First-principles data

Q: What does SevenNet-l3i5 (machine-learned potential) give for tetragonal RbCuMnS2 (space group I-4m2, tetragonal) (+0.5% biaxial strain in the (100) plane)?
A: The energy relative to the unstrained cell is 0.198 meV/atom and the mean in-plane stress, positive in tension is 0.287 GPa.

Task: estimate the PET-OMAD-S (machine-learned potential) result for tetragonal ordered Mg0.75Zn0.25O (space group P4/mmm, tetragonal).
Answer: elastic constant C44 134.7 GPa, Poisson's ratio (Hill average) 0.230, longitudinal speed of sound in a polycrystal 8.528 km/s, transverse speed of sound in a polycrystal 5.051 km/s and elastic Debye temperature 787.2 K

Q: What does PET-OMat-S (machine-learned potential) give for rhombohedral ordered Ge0.7Si0.3 (space group R3m, rhombohedral) (+1.6% biaxial strain in the (10-10) plane, other dimensions held)?
A: The energy relative to the unstrained cell is 5.777 meV/atom and the mean in-plane stress, positive in tension is 2.433 GPa.

Task: estimate the DFT (LDA) result for TlSe (space group I4/mcm).
Answer: lowest optical phonon at the zone centre (negative if imaginary) 19.92 cm⁻¹

Task: estimate the PBE+D4 result for InGaAs2 (space group R-3m) (-0.8% biaxial strain in the (0001) plane).
Answer: calculated band gap 0.00 eV
As measured, Ga0.5In0.5As (alloy, F-43m) has a band gap of 0.72 eV (polycrystal, 300 K, direct, n = 5e16 to 2.5e18 cm-3, photoconductivity).

Task: estimate the PET-OMat-S (machine-learned potential) result for cubic Zn6MnO8 (space group Fm-3m, cubic).
Answer: lowest optical phonon at the zone centre (negative if imaginary) 72.54 cm⁻¹

Task: estimate the DFT-PBE result for trigonal HfRu2N3 (space group P-3m1, trigonal).
Answer: volume 10.4 Å³/atom

Q: What does AM05 give for cubic Ta (elemental tantalum) (space group Im-3m, cubic)?
A: The volume is 17.6 Å³/atom.
Measurements on it find a volume of 18.06 Å³/atom (diffraction).

Task: estimate the DFT-PBE result for a sheet of ZrMo2O8 (+1% biaxial strain in its plane).
Answer: electron affinity 5.55 eV

Task: estimate the DFT-PBE result for tetragonal YCuCoP2 (space group I-4m2, tetragonal) (-4.5% uniaxial strain along [001], other dimensions held).
Answer: mean distance to the nearest neighbour 2.398 Å, shortest distance from Y to its first shell of neighbours 2.954 Å and longest distance from Y to its first shell of neighbours 3.010 Å

Q: What does SevenNet-l3i5 (machine-learned potential) give for tetragonal ScTa2Fe (space group P4/mmm, tetragonal)?
A: The lowest optical phonon at the zone centre (negative if imaginary) is 42.29 cm⁻¹.

Q: What does DFT-PBE give for tetragonal ScNbO4 (scandium orthoniobate) (space group P-4m2, tetragonal) (at 8 GPa)?
A: The change in volume is -4.367 %.

Task: estimate the revPBE result for W3Ru (space group Pm-3n).
Answer: density of states within about 0.2 eV of the Fermi level 1.084 states/eV per atom

Task: estimate the PW91 result for Co3NiSi8 (space group Cmmm).
Answer: formation energy -0.41 eV/atom

Q: What does PBE+U give for tetragonal BaSnTi2O6 (space group P4/mmm, tetragonal) (remark: doubtful)?
A: The mean electron effective mass is 0.71 m_e.

Task: estimate the optB88-vdW result for trigonal HfSSe (space group P3m1, trigonal) (+4.5% uniaxial strain along [0001], other dimensions held) (remark: without LO-TO splitting).
Answer: highest zone-center phonon frequency 291 cm-1

Q: What does PBE+D3(BJ) give for orthorhombic Mo3VS8 (space group Pmm2, orthorhombic) (+0.5% biaxial strain in the (010) plane)?
A: The longest distance from V to its first shell of neighbours is 2.357 Å and the strain normal to the (010) plane is -0.170 %.

Task: estimate the DFT-PBEsol result for Fe2CoPtNi4 (space group Pmm2).
Answer: net magnetic moment 1.29 μB/atom

Task: estimate the optB88-vdW result for orthorhombic GeSiCSn (space group Pmm2, orthorhombic).
Answer: density of states within about 0.2 eV of the Fermi level 0.410 states/eV per atom and mean Fermi velocity 6.830 10⁵ m/s

Q: What does DFT-PBE give for hexagonal HfMn6Sn6 (space group P6/mmm, hexagonal) (spins alternating (10-11) planes)?
A: The volume is 17.8 Å³/atom.

Task: estimate the PET-OMat-S (machine-learned potential) result for CsRbAu2 (space group P4/mmm) (remark: without LO-TO splitting).
Answer: highest zone-center phonon frequency 80 cm-1

Q: What does DFT-PBEsol give for trigonal Pb3HfZr2O9 (space group P3m1, trigonal) (+3% biaxial strain in the (0001) plane, other dimensions held)?
A: The lowest optical phonon at the zone centre (negative if imaginary) is 20.94 cm⁻¹, the mean electronic relative permittivity is 5.852, the long-wavelength refractive index (mean over directions) is 2.419 and the birefringence (extraordinary less ordinary index) is -0.081.

Task: estimate the DFT (LDA) result for trigonal Ga3Te2S (space group P-3m1, trigonal) (remark: doubtful: it includes the strain energy of another functional's geometry).
Answer: formation energy -0.29 eV/atom

Task: estimate the DFT-HSE06 result for orthorhombic ordered Sc0.75In0.25N (space group Cmmm, orthorhombic) (remark: doubtful: it includes the strain energy of another functional's geometry).
Answer: energy relative to the C2/m order with 42% unlike pairs 2.364 meV/atom